DFT results

Compound & Space group & Case & experiment & Functional & Remark & Computed band-gap energy [eV] \\
\hline
Y$_2$Co$_2$In & C2/c & - & - & r²SCAN & - & 0.0 \\
Hf$_2$TiMoSi$_2$ & P2$_1$/m & - & - & HSE06 & - & 0.0 \\
W$_3$Al$_8$ & C2/m & (100)-oriented surface, 13.4 Å slab & - & HSE03 & - & 0.0 \\
Hf$_2$Ni$_2$Ga & P4/mbm & - & - & PBEsol & - & 0.0 \\
V$_4$CrMn$_3$ & P4/mmm & (110)-oriented surface, 4.0 Å slab & - & HSE06 & - & 0.0 \\
cerium fluorosulfide & P4/nmm & - & optical gap = 2.08 eV (at an unstated temperature, by optical spectroscopy) & PBEsol+SOC & - & 0.0 \\
Cs3AuO & P63/mmc & - & - & HSE06 & - & 2.5 \\
RbCuTe$_3$ & C2/c & (001)-oriented surface, 11.5 Å slab & - & HSE06 & doubtful & 0.4 \\
fcc lanthanum & Fm$\bar{3}$m & - & band gap = 0 eV (fcc, a metal, no gap) & LAK & - & 0.0 \\
MgCdZn$_2$Se$_4$ & Cm & (010)-oriented surface, 10.3 Å slab & - & HISS & - & 3.2 \\
Ti2CrAg & P4/mmm & (110) surface, 8.5 Å film & - & PBEsol & - & 0.0 \\
RhPtNi$_2$ & P4mm & (110)-oriented surface, 3.8 Å slab & - & PBEsol+DMFT & - & 0.0 \\
Pb$_2$CdSSe$_2$ & I4mm & (100)-oriented surface, 8.4 Å slab & - & r2SCAN+SOC & - & 1.1 \\
In3AlP2SbAs & Cm & - & - & PBE0@PBE & - & 1.5 \\
SrAu3Si2 & C2/m & (100) surface, 21.9 Å film & - & HSE06 & - & 0.0 \\
PdGeS3 & Cmc21 & sheet, 2 layers & - & rev-vdW-DF2 & - & 0.6 \\
tellurium & P2$_1$2$_1$2$_1$ & (010)-oriented surface, 12.7 Å slab & bulk Te (trigonal): band gap = 0.33 eV (300 K, direct) & WC & - & 0.3 \\
YbCu$_2$Si$_2$ & I4/mmm & - & band gap = 0 eV (a metal, no gap) & v2-sregTM & 4f levels left out & 0.0 \\
BeZnCuGaS$_4$ & I$\bar{4}$ & - & - & HSE12s & - & 3.5 \\
copper germanate & C2/m & 2D sheet, 2-layer-thick film & bulk CuGeO3 (orthorhombic chain germanate, Pmma): band gap = 3.5 eV (optical absorption) & r2SCAN+D3(BJ) & not the ground state & 1.2 \\
MoIr3 & P63/mmc & - & - & r2SCAN+SOC & - & 0.0 \\
Y$_3$Ga$_2$Ge$_2$ & C2/m & - & - & HSE06 & - & 0.0 \\
LiLuF4 & I41/a & - & band gap = 10.4 eV (scheelite, single crystal) & r²SCAN & - & 8.0 \\
Ag$_2$HgSnS$_2$Se$_2$ & P1 & - & - & HSE06 & - & 0.7 \\